- SrBi2ZrO6 (R3), at 6 GPa: r2SCAN theoretical Eg 3.47 eV
- MoOBr2Cl2 (#1): r2SCAN+rVV10 theoretical Eg 0.98 eV
- K3SbTe3 (#160): HSE06 theoretical Eg 1.68 eV
- scheelite-type lutetium arsenate: r2SCAN+D3(BJ)-ATM theoretical Eg 4.64 eV
- ordered Hf0.5Zr0.5S0.5Se1.5 (#1): r2SCAN+D3(BJ) theoretical Eg 0.83 eV
- In2Al3P5 (I-4m2), on the lattice of In2Al3As5: HSE06 theoretical Eg 2.05 eV
- GaAgSTe (#9): BEEF-vdW theoretical Eg 0.52 eV
- TiMnAu4 (C2/m): PBEsol theoretical Eg 0.00 eV
- Cd3Sn2Se2Te3 (#160), at the lattice parameters of Sn2Ge3Se2Te3: r2SCAN theoretical Eg 0.00 eV
- α-SnBaP2O8: MVS theoretical Eg 5.25 eV [measured: optical gap = 3.65 eV (UV absorption edge, UV-Vis absorption)]
- AuBr3 (P-1): r2SCAN+D3(BJ) theoretical Eg 0.90 eV
- L12 InPt3 (#221), uniaxial strain ε = +0.75% along [111]: HSE06 theoretical Eg 0.00 eV [measured: unstrained InPt3 (Cu3Au type, Pm-3m): band gap = 0 eV (a metal, no gap)]
- K2SnSe3 (P-1), -1.5% biaxial strain in the (001) plane, other dimensions held: RS-DDH theoretical Eg 3.21 eV
- In2Ba3O6 (#139), uniaxial strain ε = +1% along [110]: HSE06 theoretical Eg 2.07 eV [measured: unstrained In2Ba3O6 (tetragonal, I4/mmm): band gap = 2.8 eV (powder)]
- AlMoNbTi (#99), shear strain of +3.6% between the [001] and [110] directions: HSE06 theoretical Eg 0.00 eV
- Cu5S2SeTe2 (R3m): HSE06 theoretical Eg 0.00 eV
- GaCuZnIr (#216): optB88-vdW theoretical Eg 0.00 eV
- SnNbS2Se2 (#164), (0001) biaxial strain, ε = -1.2%: HSE06+D3(BJ) theoretical Eg 0.00 eV
- hexagonal boron nitride, shear strain of +3% between the [11-20] and [1-100] directions: HISS theoretical Eg 6.11 eV [measured: unstrained BN (hexagonal, P63/mmc): band gap = 5.95 eV (single crystal, direct, estimated from experiment)]
- BiOF (bismuth oxyfluoride) (#166): r2SCAN theoretical Eg 3.47 eV [measured: BiOF (matlockite (PbFCl) type, P4/nmm): band gap = 3.6 eV]
- GaCoSr (#129): PBEsol theoretical Eg 0.00 eV
- Si7C (#121): r2SCAN0 theoretical Eg 1.73 eV
- ordered In0.75Al0.25Sb (#6): HSE06 theoretical Eg 0.72 eV
- GaTaSeCl4 (#5), under uniaxial strain of -3% in the [100] direction, other dimensions fixed: rVV10 theoretical Eg 1.64 eV